Calculated properties

r²SCAN+rVV10 gives the (10-2) surface of Pd5Se4 (P21/c) a surface energy of 0.78 J/m2. DFT-r2SCAN predicts that GdPt5Sb (R-3) has a density of 16.23 g/cm³, an energy above competing phases of 3 meV/atom, a cohesive energy of 5.72 eV/atom and a states at Fermi level of 0.41 per eV per atom. DFT-r2SCAN gives the (001) facet of Au$_6$InMg$_3$ (#11) a surface energy of 0.75 J/m2. r²SCAN+rVV10 gives Ag$_2$CdSSe$_3$Si (#8) a density of 5.33 g/cm³, an energy above competing phases of 43 meV/atom and a cohesive energy of 3.40 eV/atom. r²SCAN+rVV10 gives MoSTe (#160) a calculated least direct gap of 1.50 eV. a hydrogen-like model (on r²SCAN's band mass) predicts that interstitial Zn in CdHgSSe (#160) (remark: a hydrogen-like estimate) has a defect's donor level, below the conduction-band bottom of 0.00 eV and a defect's deepest level, from the nearer band edge of 0.02 eV. DFT-r2SCAN gives the (131) facet of Hf$_5$MgN$_6$ (#12) a surface energy of 1.65 J/m2. NEVPT2 gives Mg$_2$O$_3$Zn (#71) an energy of Ni²⁺'s ³T2 band of 1.129 eV, an energy of Ni²⁺'s ³T1(F) band of 1.91 eV and an energy of Ni²⁺'s ³T1(P) band of 3.46 eV. DFT-r2SCAN gives Ca$_3$P$_4$Si$_2$ (#14) an energy of formation of -1.04 eV/atom. r²SCAN+rVV10 predicts that MgTe$_5$Zn$_4$ (#156) has an energy of formation of -0.62 eV/atom. DFT-r2SCAN gives calcium metavanadate (CaV$_2$O$_6$) (#12) a volume of 14.2 Å³/atom. DFT-r2SCAN gives Hf$_4$N$_4$Nb (#87) a volume of 12.6 Å³/atom. DFT-r2SCAN gives La3Ni3Cu (Cmcm) a density of 7.62 g/cm³, an energy above competing phases of 3 meV/atom, a cohesive energy of 4.48 eV/atom and a states at Fermi level of 0.70 per eV per atom. r²SCAN+rVV10 gives mackinawite (FeS) (P4/nmm) a bulk modulus of 33 GPa. When FeS (P-62c) is measured, the bulk modulus is 73 GPa (300 K, compression data). DFT-r2SCAN predicts that the (010) facet of Ba$_2$Pd$_3$ (#64) has a surface energy of 0.59 J/m2. r²SCAN+rVV10 gives the (100) facet of silicon(IV) oxide (SiO$_2$) (#122) a surface energy of 1.48 J/m2. Measurements on SiO2 (amorphous) find a mean surface energy of 0.26 J/m² (296 K, total surface energy (enthalpy), heat of solution). r²SCAN+D4 gives TaTe3 (Cmcm) an exfoliation energy of 23.43 meV/Å². DFT-r2SCAN gives LiW12Rh60 (Imm2) (no spin) a density of 13.67 g/cm³, a cohesive energy of 5.96 eV/atom and a states at Fermi level of 0.727 per eV per atom. DFT-r2SCAN predicts that the (201) facet of PtSiY (#62) has a surface energy of 1.50 J/m2. DFT-r2SCAN predicts that the (001) facet of L10 CuNi has a surface energy of 2.07 J/m2. DFT-r2SCAN gives a single gallium impurity atom in Ge$_5$Y$_3$ (#43) a heat of solution of Ga of -0.15 eV, a heat of solution of Ga at saturation of 0.00 eV and a change of volume by one atom of Ga of 0.3 Å³. DFT-HSE06 gives diyttrium triselenide (Y$_2$Se$_3$) (#70) an energy of formation of -2.15 eV/atom. RPBE gives the (100) surface of PdAsS (P213) an adsorption energy of H by RPBE of 0.17 eV. DFT-PBEsol predicts that a dilute Si solute in Ti5Al2C3 (R-3m) has a heat of solution of Si on C's site of 1.73 eV, a heat of solution of Si on C's site at saturation of 3.23 eV and a change of volume by one atom of Si on C's site of 11.5 Å³.